{"compound": "monoclinic YScN2", "space_group": "#12", "method": "r2SCAN", "remark": "doubtful", "me* [m_e]": 0.23}
{"compound": "CaAg6Sb2", "space_group": "P4/mmm", "method": "MACE-MPA-0 (machine-learned potential)", "remark": "without LO-TO splitting", "maximum zone-center phonon frequency (no LO-TO splitting) [cm⁻¹]": 140}
{"compound": "Mg6Pd2AlGa", "space_group": "Pmm2", "system": "+1% uniaxial strain along [010]", "method": "vdW-DF-cx", "DOS within ~0.2 eV of EF [states/eV per atom]": 0.364}
{"compound": "ZrCoZn5", "space_group": "P4/mmm", "system": "-0.8% biaxial strain in the (001) plane", "method": "PBEsol", "mean atomic volume [Å³/atom]": 15}
{"compound": "trigonal Cd5ZnS3Se3", "space_group": "#156", "system": "biaxially strained by -2.25% in the (10-10) plane, cell otherwise fixed", "method": "AM05", "me* [m_e]": 0.11}
{"compound": "orthorhombic PbSnMgTe3", "space_group": "#44", "system": "(100) biaxial strain, ε = +2%", "method": "HSE06", "length of lattice vector a [Å]": 4.367, "unit cell dimension b [Å]": 6.470, "unit-cell edge length c [Å]": 13.56, "calculated density [g cm⁻³]": 6.351, "average nearest-neighbor distance [Å]": 3.051, "shortest bond length from Sn to its first coordination sphere [Å]": 3.072}
{"compound": "tetragonal WNi8", "space_group": "#139", "method": "r2SCAN+rVV10", "ΔEf [eV/atom]": 0.0}
{"compound": "tetragonal Ti2MoPd", "space_group": "#123", "method": "LDA", "mean atomic volume [Å³/atom]": 15}
{"compound": "monoclinic Na4K2I5Cl", "space_group": "#12", "method": "r2SCAN", "hole eff. mass (directional harmonic avg.) [m_e]": 0.992}
{"compound": "cubic K2CaPbI6", "space_group": "#225", "method": "PBEsol+D3(BJ)", "me* [m_e]": 0.32}
{"compound": "β-Ge3N4", "method": "HSE06", "remark": "doubtful: two programs disagree under PBEsol", "hole eff. mass (directional harmonic avg.) [m_e]": 6.241}
{"compound": "MgMnRu2", "space_group": "R-3m", "system": "+3% biaxial strain in the (0001) plane", "method": "r2SCAN", "total magnetic moment per atom [μB per atom]": 0.0}
{"compound": "C10H18Br2N4S2Sn", "space_group": "P-1", "system": "+1.2% uniaxial strain along [010]", "method": "vdW-DF2", "remark": "doubtful: the cells may differ in a second way, such as a distortion that only some of them made, so their differences needn't come from the stated change", "me* [m_e]": 4.07}
{"compound": "trigonal SrLaPt2P2", "space_group": "#164", "system": "(0001) biaxial strain, ε = +2%", "method": "HSEsol", "DOS within ~0.2 eV of EF [states/eV per atom]": 0.161}
{"compound": "rhombohedral B3N2As", "space_group": "#155", "method": "HSE06", "computed band gap [eV]": 1.9}
{"compound": "YLuCu2In4", "space_group": "Amm2", "method": "HSE06", "mean atomic volume [Å³/atom]": 21}
{"compound": "triclinic CuS2O7", "space_group": "#2", "system": "under an applied pressure of 3 GPa", "method": "PBEsol+DMFT", "computed band gap [eV]": 4.9}
{"compound": "trigonal RbNiO6I", "space_group": "#149", "method": "r2SCAN", "remark": "doubtful: two programs disagree under PBEsol", "R(589 nm) [%]": 29.64, "optical extinction coefficient at a wavelength of 589 nm": 0.973, "index of refraction at 193 nm": 1.253}
{"compound": "monoclinic Ge2H12B2N2", "space_group": "#14", "method": "r2SCAN+rVV10", "ΔEf [eV/atom]": -0.2}
{"compound": "tetragonal Cs2SnClBr5", "space_group": "#107", "method": "r2SCAN+rVV10", "ΔEf [eV/atom]": -1.7}
{"compound": "monoclinic HfZrPtS6", "space_group": "#8", "method": "rVV10", "compression modulus [GPa]": 39}
{"compound": "akermanite Ca2MgSi2O7", "method": "DD-r2SCANH", "computed band gap [eV]": 8.1, "experiment": "optical gap 7.0 eV (roughly, between 10 K and room temperature, from the excitation spectra of Eu²⁺)"}
{"compound": "trigonal ZnNi2Br6", "space_group": "#162", "system": "in the CdNi2Br6 lattice", "method": "SCAN", "total magnetic moment per atom [μB per atom]": 0.4}
{"compound": "HfV2SiC4", "space_group": "P3m1", "system": "at 8 GPa", "method": "PBEsol", "DOS within ~0.2 eV of EF [states/eV per atom]": 0.555}